DFT results

W2IrRh [No. 139] was studied in MACE-MPA-0 (machine-learned potential) (remark: without LO-TO splitting), where its highest zone-center phonon equals 180 cm⁻¹.
AlBN2 [No. 115] (+0.75% biaxial strain in the (110) plane) was studied in DFT (r2SCAN) (remark: without LO-TO splitting), where its highest zone-center phonon equals 946 cm⁻¹.
Within PET-OMat-S+D3(BJ) (machine-learned potential), luzonite-type InGa3P4 (remark: without LO-TO splitting) is found to have a highest zone-center phonon of 363 cm⁻¹.
Within DFT-PBEsol, Sr2In2PAs [No. 187] (on the lattice of Sr2Au2PAs) (remark: without LO-TO splitting) is found to have a highest zone-center phonon of 288 cm⁻¹.
Hf3WCN3 [No. 38] was studied in MACE-MPA-0 (machine-learned potential) (remark: without LO-TO splitting), where its highest zone-center phonon equals 563 cm⁻¹.
Within HSE06+D3(BJ), C5H3ClN2O2 [No. 1] (at 4 GPa) (remark: without LO-TO splitting) is found to have a highest zone-center phonon of 3281 cm⁻¹.
Within DFT (r2SCAN), LaPdMnGe2 [I-4m2] (at 5 GPa) (remark: without LO-TO splitting) is found to have a highest zone-center phonon of 240 cm⁻¹.
CsMg4PAs2 [No. 123] (-2% biaxial strain in the (100) plane) was studied in DFT-PBEsol (remark: without LO-TO splitting), where its highest zone-center phonon equals 323 cm⁻¹.
Ba6HfO8 [Fm-3m] was studied in DFT (r2SCAN) (remark: without LO-TO splitting), where its highest zone-center phonon equals 555 cm⁻¹.
Within DFT (r2SCAN), AuZn2AlTe4 [No. 121] (remark: without LO-TO splitting) is found to have a highest zone-center phonon of 312 cm⁻¹.
Zr4C2TeSe [No. 187] was studied in DFT-PBEsol (remark: without LO-TO splitting), where its highest zone-center phonon equals 548 cm⁻¹.
Within PET-MAD-S 1.6 (machine-learned potential), LaHS2 [No. 11] (-3% uniaxial strain along [100]) (remark: without LO-TO splitting) is found to have a highest zone-center phonon of 2666 cm⁻¹.
Within DFT-PBEsol, Y5SbAs4 [No. 71] (on the lattice of Sc5SbAs4) (remark: without LO-TO splitting) is found to have a highest zone-center phonon of 296 cm⁻¹.
In3Ga2P2Sb3 [R3m] was studied in DFT-PBEsol (remark: without LO-TO splitting), where its highest zone-center phonon equals 328 cm⁻¹.
orthorhombic barium disilicide (+1.5% uniaxial strain along [001], other dimensions held) was studied in DFT (r2SCAN) (remark: without LO-TO splitting), where its highest zone-center phonon equals 503 cm⁻¹. As measured, BaSi2 (orthorhombic, Pnma) has a highest zone-centre phonon of 486 cm⁻¹ (film, Raman microscopy).
Within N12, Sr2SH2 [No. 139] (on the lattice of Ba2SH2) (remark: without LO-TO splitting) is found to have a highest zone-center phonon of 858 cm⁻¹.